DFT results

formula	symmetry	case	theory	cell volume per atom [Å^3/atom]	expt.
Sc4W3S	Cmmm	-	r²SCAN+D3(BJ)	18.8	-
WIr5	Amm2	(100) in-plane biaxial strain of -1.2%	PET-MAD-S 1.6 (machine-learned potential)	14.3	-
Pt2Ni3Al5	P2/m	+1.2% uniaxial strain parallel to [001]	PBEsol	12.8	-
BaSrTi2O6	P4mm	+0.8% biaxial strain in the (001) plane	PBEsol	12.3	-
TaRu7	Fm-3m	-	mBEEF	13.7	-
Pt2NiGa	P4/mmm	-	r2SCAN	13.8	-
Ta5Nb2	I4/mmm	(001) in-plane biaxial strain of -3%	PET-OMAD-S (machine-learned potential)	17.3	-
MgCo2Zn3Si2	P3m1	-	PBEsol	13.4	-
Hf4IrRhCo2	Amm2	-	PBEsol	16.5	-
SnTe (tin telluride)	F-43m	-	PBEsol	44.5	SnTe (Fm-3m): volume 31.11 Å³/atom (diffraction)
YZnPb2	P4/nmm	-	r2SCAN	24.9	-
HfTa3Si2C6	P3m1	-	PBEsol	13.0	-
theta-Al2Cu	-	(100) in-plane biaxial strain of -2.4%	EAM (force field)	14.4	unstrained Al2Cu (I4/mcm): volume 14.96 Å³/atom (diffraction)
thortveitite-type indium germanate	C2/m	-	r2SCAN	13.0	volume 12.54 Å³/atom (diffraction)
SrAgAs	Immm	-	r2SCAN	25.3	SrAgAs (P63/mmc): volume 24.55 Å³/atom (diffraction)
Zr2Hf2PtSe10	P3m1	-1.5% uniaxial strain along [11-20]	rev-vdW-DF2	24.1	-